{"compound": "SrTiNi2Bi2", "space_group": "R3m", "method": "r2SCAN+rVV10", "remark": "doubtful", "DOS near EF (about ±0.2 eV) [states/eV per atom]": 0.219}
{"compound": "monoclinic Cr3Te4", "system": "-3% (010) biaxial strain, out-of-plane dimension fixed", "method": "DFT (PBE)", "DOS near EF (about ±0.2 eV) [states/eV per atom]": 0.415, "electron spin polarization in an energy window around EF [%]": 49.21, "maximum atom-resolved spin moment [μB]": 3.209, "strain energy Es [meV atom⁻¹]": 16.37, "direction-averaged in-plane stress σip (positive for tension) [GPa]": -3.677, "experimental value": "unstrained Cr3Te4 (monoclinic, C2/m): ordered moment = 2.68 μB (single crystal, for Cr, 3 K, field-dependent magnetization M(H))"}
{"compound": "Ta2AsP", "space_group": "Imm2", "system": "-2% biaxial strain in the (001) plane", "method": "vdW-DF-C09", "DOS near EF (about ±0.2 eV) [states/eV per atom]": 0.133, "strain energy Es [meV atom⁻¹]": 15.39, "direction-averaged in-plane stress σip (positive for tension) [GPa]": -7.543}
{"compound": "B2 TiRu", "space_group": "Pm-3m", "method": "DFT (PBEsol)", "DOS near EF (about ±0.2 eV) [states/eV per atom]": 0.262, "average Fermi velocity [10⁵ m/s]": 6.906, "unscreened plasma energy averaged over polarisation directions [eV]": 4.975, "product of resistivity and electron mean free path, averaged over directions [10⁻¹⁶ Ω m²]": 14.51}